Simulation summary

r2SCAN+D3(BJ) gives Cu3As in Pm-3m a volume of 23 Å³ per atom. When Cu3As (P-3c1) is measured, the volume is 13.48 Å³/atom (diffraction).
HSE06 gives Zr3Ti3Sn2Ga in P-62m, no. 189 a volume of 20 Å³ per atom.